rev-vdW-DF2 predicts that SnPbO2 (space group P4mm) has an arithmetic mean of the Voigt and Reuss shear moduli of 19.97 GPa, a Hill-averaged Young's modulus of 50.66 GPa, a c11 of 82.77 GPa, a c12 of 75.36 GPa and a c13 of 17.04 GPa. PET-OMat-S (machine-learned potential) predicts that WMoRu2Co4 (space group Amm2) has an arithmetic mean of the Voigt and Reuss shear moduli of 131.7 GPa, a Hill-averaged Young's modulus of 337.1 GPa, a Poisson's ratio ν_H in the Hill approximation of 0.280, an isotropic aggregate V_P of 5.998 km/s, a polycrystalline shear wave velocity of 3.318 km/s and an elastic Debye temperature θ_D of 474.8 K. MACE-MPA-0 (machine-learned potential) gives CrTaN2 (space group Pmm2) an arithmetic mean of the Voigt and Reuss shear moduli of 145.3 GPa, a Hill-averaged Young's modulus of 370.6 GPa, a Poisson's ratio ν_H in the Hill approximation of 0.275, an isotropic aggregate V_P of 6.473 km/s, a polycrystalline shear wave velocity of 3.606 km/s and an elastic Debye temperature θ_D of 560.7 K. DFT-PBE gives InYN2 (space group P4/mmm) an arithmetic mean of the Voigt and Reuss shear moduli of 99.30 GPa, a Hill-averaged Young's modulus of 244.3 GPa, a c11 of 296.2 GPa, a c12 of 63.24 GPa, a c13 of 93.41 GPa and a c33 of 266.2 GPa. PET-MAD-S 1.6 (machine-learned potential) gives B4N3P (space group Pmm2) an arithmetic mean of the Voigt and Reuss shear moduli of 262.3 GPa, a Hill-averaged Young's modulus of 599.8 GPa, a Poisson's ratio ν_H in the Hill approximation of 0.143, a theoretical Vickers hardness (H_v, empirical model) of 39.61 GPa, an isotropic aggregate V_P of 13.73 km/s and a polycrystalline shear wave velocity of 8.862 km/s. In the lab, FeF2 (P42/mnm) shows a Debye temperature of 298 K (powder, bulk sample, from Mössbauer data, Mössbauer spectroscopy). PET-OMat-S (machine-learned potential) predicts that rutile FeF2 (space group P42/mnm) has an arithmetic mean of the Voigt and Reuss shear moduli of 33.15 GPa, a Hill-averaged Young's modulus of 88.91 GPa, a Poisson's ratio ν_H in the Hill approximation of 0.341, an isotropic aggregate V_P of 5.815 km/s, a polycrystalline shear wave velocity of 2.858 km/s and an elastic Debye temperature θ_D of 408.5 K. SevenNet-0 (machine-learned potential) gives Zn3Mn (space group Pm-3m) (on the lattice of Ni3Mn) an arithmetic mean of the Voigt and Reuss shear moduli of 51.05 GPa, a Hill-averaged Young's modulus of 143.5 GPa, a c11 of 285.2 GPa, a c12 of 236.7 GPa, a c44 of 83.53 GPa and a Poisson's ratio ν_H in the Hill approximation of 0.405. SevenNet-l3i5+D3(BJ) (machine-learned potential) predicts that Pb2SiGeO8 (space group Pm) has an arithmetic mean of the Voigt and Reuss shear moduli of 75.10 GPa and a Hill-averaged Young's modulus of 191.0 GPa. PET-OMat-S (machine-learned potential) predicts that GaIn2NSb2 (space group P3m1) has an arithmetic mean of the Voigt and Reuss shear moduli of 16.96 GPa, a Hill-averaged Young's modulus of 45.30 GPa, a c11 of 64.55 GPa, a c12 of 35.35 GPa, a c13 of 30.23 GPa and a c33 of 95.12 GPa. Experimentally, Si (Fd-3m) has a shear modulus of 66.5 GPa, a Young's modulus of 163 GPa, a C11 of 165.7 GPa (cubic, single crystal), a C12 of 63.94 GPa (300 K), a C44 of 79.6 GPa (single crystal, 298 K, adiabatic) and a Poisson's ratio of 0.22 (polycrystal, polysilicon). SevenNet-0 (machine-learned potential) gives Si an arithmetic mean of the Voigt and Reuss shear moduli of 51.11 GPa, a Hill-averaged Young's modulus of 130.6 GPa, a c11 of 154.6 GPa, a c12 of 69.73 GPa, a c44 of 57.88 GPa and a Poisson's ratio ν_H in the Hill approximation of 0.278. MACE-MPA-0 (machine-learned potential) gives GePbC (space group P3m1) an arithmetic mean of the Voigt and Reuss shear moduli of 10.96 GPa, a Hill-averaged Young's modulus of 30.91 GPa, a c11 of 95.43 GPa, a c12 of 41.68 GPa, a c13 of 40.49 GPa and a c33 of 81.89 GPa. Measurements on Sn3N4 (γ, spinel, Fd-3m) find a shear modulus of 64 GPa (nanoindentation). MACE-MPA-0+D3(BJ) (machine-learned potential) gives beta-Sn3N4 an arithmetic mean of the Voigt and Reuss shear moduli of 36.13 GPa, a Hill-averaged Young's modulus of 99.78 GPa, a c11 of 189.1 GPa, a c12 of 113.8 GPa, a c13 of 103.9 GPa and a c33 of 237.8 GPa. PET-OMat-S (machine-learned potential) gives Ru3RhAl4 (space group Im-3m) an arithmetic mean of the Voigt and Reuss shear moduli of 100.0 GPa, a Hill-averaged Young's modulus of 256.1 GPa, a c11 of 299.9 GPa, a c12 of 141.4 GPa, a c44 of 116.9 GPa and a Poisson's ratio ν_H in the Hill approximation of 0.280. DFT-PBEsol gives fluorite-type HgF2 an arithmetic mean of the Voigt and Reuss shear moduli of 14.30 GPa, a Hill-averaged Young's modulus of 40.98 GPa, a frequency of the highest optical mode at Γ in the computed cell of 363.4 1/cm, a Poisson's ratio ν_H in the Hill approximation of 0.433 and an isotropic aggregate V_P of 3.594 km/s. MACE-MPA-0 (machine-learned potential) predicts that Co6Zn2BN (space group P4/mmm) has an arithmetic mean of the Voigt and Reuss shear moduli of 84.80 GPa, a Hill-averaged Young's modulus of 223.1 GPa, a c11 of 359.5 GPa, a c12 of 120.7 GPa, a c13 of 125.7 GPa and a c33 of 352.3 GPa. When BP (F-43m) is measured, the shear modulus is 136 GPa and the Young's modulus is 362 GPa (polycrystal, nanoindentation). rev-vdW-DF2 predicts that BP (space group P-6m2) has an arithmetic mean of the Voigt and Reuss shear moduli of 46.50 GPa, a Hill-averaged Young's modulus of 114.4 GPa, a c11 of 403.5 GPa, a c12 of 111.2 GPa and a c13 of -0.96 GPa.